Computed values

GeCl₃ (space group R3̄) (external pressure of 4 GPa) was studied in HSE06+D3, where its theoretical bandgap equals 4.97 eV.

ZrNbMn₄ (space group F4̄3m) (moments aligned in the same direction) was studied in rev-vdW-DF2, where its DOS near EF (about ±0.2 eV) equals 1.313 states/eV per atom, its near-EF spin polarization equals 11.36 % and its maximum site-projected spin moment equals 0.748 Bohr magnetons.

SrCuSb2 (space group P4/nmm) was studied in OFR2, where its volume per atom equals 25.6 A^3/atom.

Within HSE06, Mg₆SnO₈ (space group Fm3̄m) (biaxially strained by +0.75% in the (001) plane) is found to have an average electron effective mass of 0.35 m_0.

ErTi₃N₄ (space group P6₃/mmc) was studied in BEEF-vdW, where its DOS near EF (about ±0.4 eV) equals 0.770 states/eV per atom, its near-EF spin polarization equals -54.41 % and its maximum site-projected spin moment equals 2.470 Bohr magnetons.

Within PBEsol, Sc₆CSb (space group R3̄) (in the unit cell of Ti₆CSb) is found to have a theoretical bandgap of 0.00 eV.

wurtzite-stannite Cu₂ZnSiS₄ (uniaxial strain ε = +1.5% along [001]) was studied in HSE06, where its lattice parameter along the a axis equals 7.319 Å, its b-axis lattice constant equals 6.445 Å, its lattice parameter c equals 6.244 Å, its mass per unit volume equals 3.933 g/cm^3, its nearest-neighbor distance averaged over all atoms equals 2.208 Å and its minimum distance from Zn to its nearest neighbors equals 2.336 Å. Experimentally, Cu2ZnSiS4 (Pmn21) has a = 7.437, b = 6.4, c = 6.139 Å (single crystal, 296 K, single-crystal X-ray diffraction, on the paper's own axes). Experimentally, unstrained Cu2ZnSiS4 (orthorhombic wurtz-stannite, Pmn21) has a density of 3.94 g/cm³ (observed).

KBi₂NbO₆ (space group R3) was studied in HSE06, where its theoretical lowest direct band-gap energy E_dir equals 4.280 eV and its median photon energy hν for optical transitions equals 7.045 eV.

Mn₂Fe₄CoNi₅ (space group Pmm2) was studied in PET-OMat-S (machine-learned potential), where its volume per atom equals 11.1 A^3/atom.

Within r²SCAN+rVV10, NaSr₄Ta₃O₁₂ (space group Im3̄m) is found to have an average electron effective mass of 0.75 m_0.

Within HSE06, Ba2ZrS2Te2 (space group I4/mmm) (-1.5% uniaxial strain along [001]) is found to have a lattice parameter along the a axis of 5.037 Å, a lattice parameter c of 17.21 Å, a mass per unit volume of 5.211 g/cm^3, a nearest-neighbor distance averaged over all atoms of 2.873 Å, a minimum distance from Te to its nearest neighbors of 2.900 Å and a longest Te–X distance (X = first-shell neighbor) of 2.900 Å.

Mg3Zn4Te7 (space group Cm) (on the lattice of Cd3Zn4Te7) was studied in SevenNet-l3i5 (machine-learned potential), where its GH equals 16.39 GPa, its Young's modulus (Voigt–Reuss–Hill average) equals 42.68 GPa, its Poisson's ratio (Voigt–Reuss–Hill average) equals 0.302, its polycrystalline longitudinal elastic wave velocity vl equals 3.582 km/s, its vt (polycrystal) equals 1.909 km/s and its elastic-constant Debye temperature TD equals 199.2 K.